DFT results

In2NBr (R3m)
functional: PET-OMAD-S+D3(BJ) (machine-learned potential)
min. optical phonon freq. at Γ (imag. as negative): -28.75 cm-1

PdCuSn$_{2}$ (Pnnm)
functional: MACE-MPA-0 (machine-learned potential)
min. optical phonon freq. at Γ (imag. as negative): 42.65 cm-1

W$_{3}$SiC$_{4}$ (P$\bar{4}$3m)
functional: PET-OMat-S (machine-learned potential)
min. optical phonon freq. at Γ (imag. as negative): 107.9 cm-1

Ni3Cu4 (I4/mmm)
functional: EAM (force field)
min. optical phonon freq. at Γ (imag. as negative): 79.94 cm-1

PbSbAsO6 (P312), +2% biaxial strain in the (0001) plane, other dimensions held
functional: GGA-PBE
min. optical phonon freq. at Γ (imag. as negative): 63.28 cm-1
⟨ε$_{∞}$⟩: 4.651
mean long-wavelength refractive index: 2.156
linear birefringence (e-ray index minus o-ray index): -0.071

MnPtPd$_{2}$Ni$_{4}$ (Pmmm)
functional: MACE-MPA-0 (machine-learned potential)
min. optical phonon freq. at Γ (imag. as negative): 96.44 cm-1

NaLi3H4 (Pmmm)
functional: GGA-PBEsol
min. optical phonon freq. at Γ (imag. as negative): 179.1 cm-1

anatase TiO2 (I41/amd), -0.75% uniaxial strain along [001]
functional: rev-vdW-DF2
min. optical phonon freq. at Γ (imag. as negative): 122.5 cm-1

MnCoPd$_{3}$Ni$_{3}$ (P$\bar{4}$m2)
functional: SevenNet-l3i5 (machine-learned potential)
min. optical phonon freq. at Γ (imag. as negative): 93.03 cm-1

Pt2LiZn (P4/mmm)
functional: PET-OMAD-S (machine-learned potential)
min. optical phonon freq. at Γ (imag. as negative): 96.37 cm-1

B2 RuAl, (111) plane strained biaxially by +1.5%, remaining dimensions unchanged
functional: GGA-PBEsol
min. optical phonon freq. at Γ (imag. as negative): 297.8 cm-1

Ga$_{4}$N$_{3}$Sb (Amm2)
functional: GGA-PBEsol
min. optical phonon freq. at Γ (imag. as negative): 59.20 cm-1

NbP (I4$_{1}$md), +1.5% [001] uniaxial strain
functional: optB88-vdW
min. optical phonon freq. at Γ (imag. as negative): 172.0 cm-1

ZnO (P63mc)
functional: GGA-PBEsol
min. optical phonon freq. at Γ (imag. as negative): 72.53 cm-1

SrFBr (P63/mmc)
functional: GGA-PBEsol
min. optical phonon freq. at Γ (imag. as negative): 67.02 cm-1

hexagonal LaLi<sub>4</sub>Rb (P6/mmm)
functional: DFT-LDA
min. optical phonon freq. at Γ (imag. as negative): 41.43 cm-1

Mg2ZrSnO6 (I4/m)
functional: rigid-ion Morse (force field)
min. optical phonon freq. at Γ (imag. as negative): -250.9 cm-1

InGaN$_{2}$ (R$\bar{3}$m)
functional: PET-OMat-S (machine-learned potential)
min. optical phonon freq. at Γ (imag. as negative): 117.9 cm-1

InAlPAs (P3m1), biaxial ε$_{∥}$ = -1%, (0001) plane
functional: GFN1-xTB (tight binding)
min. optical phonon freq. at Γ (imag. as negative): 11.86 cm-1

ordered SnS0.25Se0.25Te0.5 (C2/m)
functional: PET-OMAD-S (machine-learned potential)
min. optical phonon freq. at Γ (imag. as negative): 23.58 cm-1

MgZnO$_{2}$ (R$\bar{3}$m), -1% [1$\bar{1}$00] uniaxial strain
functional: GGA-PBEsol
min. optical phonon freq. at Γ (imag. as negative): 159.9 cm-1

GeSi$_{3}$ (P2/m), biaxial ε$_{∥}$ = +2.4%, (001) plane
functional: GGA-PBEsol
min. optical phonon freq. at Γ (imag. as negative): 75.24 cm-1

3C-SiC (F$\bar{4}$3m), biaxial ε$_{∥}$ = +1%, (111) plane
functional: GGA-PBE
min. optical phonon freq. at Γ (imag. as negative): 756.1 cm-1
⟨ε$_{∞}$⟩: 7.035
mean long-wavelength refractive index: 2.652
linear birefringence (e-ray index minus o-ray index): -0.019
expt.: unstrained SiC (F-43m): electronic permittivity 6.52; unstrained SiC (hexagonal (synthetic moissanite), P63mc): size of the birefringence 0.043 (single crystal, at 589 nm); unstrained SiC (zincblende, F-43m): refractive index 2.6

TaCoTi (P3m1)
functional: MACE-MPA-0 (machine-learned potential)
min. optical phonon freq. at Γ (imag. as negative): 124.4 cm-1